EuCo2Al9 (P6/mmm): theory against experiment

Lattice constant c. Calculations give 3.878 Å with GGA-PBE and 3.899 Å with PBE+U. In the lab it is 3.898 Å (293 K, diffraction).

Lattice constant a. Calculations give 7.884 Å with PBE+U and 7.877 Å with GGA-PBE. Experiment gives 7.865 Å (293 K, diffraction).

Volume. Calculations give 17.41 Å³/atom with PET-OMat-S (machine-learned potential), 17.49 Å³/atom with PBE+U, 17.12 Å³/atom with r²SCAN, 17.44 Å³/atom with MACE-MPA-0 (machine-learned potential) and 17.37 Å³/atom with GGA-PBE. In the lab it is 17.40 Å³/atom (293 K, diffraction).